DFT results

Task: estimate the DFT-HSE06 result for the potassium platinum hydride K$_{2}$PtH$_{4}$ (P4/mmm, No. 123).
Answer: calculated E$_{gap}$ 2.29 eV

Task: estimate the r2SCAN+U result for CrTaOF$_{5}$ (P1, No. 1).
Answer: heat of formation -3.17 eV/atom

Task: estimate the r2SCAN+rVV10 result for the potassium fluoride K$_{6}$F$_{7}$ (P$\bar{1}$, No. 2).
Answer: magnetic moment per atom 0.00 μ_B/atom

In the lab, LiAlO2 (P41212) shows a formation enthalpy of -1190 kJ/mol (298 K, Kubaschewski's thermochemical tables).
Q: What does r2SCAN0 give for α-LiAlO$_{2}$?
A: The heat of formation is -3.03 eV/atom.